Computed values

## Hg2 S1 Se4 Te1 Zn4 (C2, #5)
optB88-vdW results
remark: doubtful: it includes the strain energy of another functional's geometry
E_form: -0.49 eV/atom

## ZnS (zinc sulfide) (R3m, #160)
DFT (PBEsol) results
remark: without LO-TO splitting
highest optical phonon frequency at Γ: 337 1/cm
experiment: ZnS (F-43m): highest zone-centre phonon = 277 cm⁻¹ (Raman scattering at room temperature)